DFT results

## Bi6SeO12 [R-3]
r2SCAN+rVV10 results
volume per atom: 15 Å³/atom

## monoclinic CuIn3 [P21/m, #11]
r²SCAN results
volume per atom: 22 Å³/atom

## tetragonal Ir3InGa2 [P4/mmm, #123]
r²SCAN results
volume per atom: 15 Å³/atom

## InAs
HSE results
volume per atom: 28 Å³/atom
experimental value: volume 27.79 Å³/atom (diffraction)

## Heusler Ni2NbGa [Fm-3m, #225]
r²SCAN results
volume per atom: 13 Å³/atom

## ZnPdPt2O6 [Cmmm]
r²SCAN results
volume per atom: 11 Å³/atom

## orthorhombic BiTa2O6F [Imma, #74]
r2SCAN+rVV10 results
volume per atom: 14 Å³/atom

## orthorhombic Tm3Mg2Al [Cmmm, #65]
r²SCAN results
volume per atom: 25 Å³/atom

## monoclinic ZrTi5C3 [C2/m, #12]
r²SCAN results
volume per atom: 14 Å³/atom

## TaIrSi [Pnma]
r2SCAN+rVV10 results
volume per atom: 15 Å³/atom
experimental value: volume 14.64 Å³/atom (diffraction)

## tetragonal Ba5Sr4Ca4 [I4/m, #87]
r2SCAN+rVV10 results
volume per atom: 55 Å³/atom

## LaAu4Cd2 [I4/mmm]
r²SCAN results
volume per atom: 21 Å³/atom

## triclinic Ho4Zr3O12 [P-1, #2]
r²SCAN results
volume per atom: 13 Å³/atom

## Ti3P-type Ta3Ge
DFT-LDA results
volume per atom: 17 Å³/atom

## orthorhombic MgSeO3 [Pnma, #62]
HSE results
volume per atom: 11 Å³/atom

## orthorhombic Rh2Hg2B [Cmcm, #63]
r²SCAN results
volume per atom: 15 Å³/atom

## monoclinic ordered CdSiAs1.5P0.5 [C2, #5]
r2SCAN+D4 results
volume per atom: 23 Å³/atom

## monoclinic BaPbI4 [C2/m, #12]
HSE06+D3 results
volume per atom: 44 Å³/atom

## trigonal K2Ga4O7 [P-31m, #162]
r2SCAN+rVV10 results
volume per atom: 12 Å³/atom

## cubic CaIn2O4 [Fd-3m, #227]
HSEsol results
volume per atom: 14 Å³/atom

## tetragonal ReTe2Cl4 [I-4, #82]
r2SCAN+rVV10 results
volume per atom: 28 Å³/atom

## gamma-TeO2
r²SCAN results
volume per atom: 16 Å³/atom
experimental value: volume 15.23 Å³/atom (diffraction)

## tetragonal ZrNbSn [I4/mmm, #139]
r²SCAN results
volume per atom: 21 Å³/atom

## cubic MgSc6S8 [Fm-3m, #225]
r²SCAN results
volume per atom: 19 Å³/atom

## monoclinic Ba3AgSn3 [C2/m, #12]
r2SCAN+rVV10 results
volume per atom: 36 Å³/atom

## SrPd2Zn2 [I4/mmm]
r²SCAN results
volume per atom: 20 Å³/atom

## cubic MgPt7 [Fm-3m, #225]
r²SCAN results
volume per atom: 15 Å³/atom

## orthorhombic Li3CuO2 [Ibam, #72]
r²SCAN results
volume per atom: 9 Å³/atom

## cubic ZrIn31Sb32 [P-43m, #215]
r2SCAN+rVV10 results
volume per atom: 35 Å³/atom

## monoclinic Ba3Ga2O6 [C2/c, #15]
r²SCAN results
volume per atom: 17 Å³/atom

## tetragonal Li9V21O40 [I-4, #82]
r2SCAN+U results
volume per atom: 10 Å³/atom

## rhombohedral Pd4H3 [R-3m, #166]
r2SCAN+rVV10 results
volume per atom: 9 Å³/atom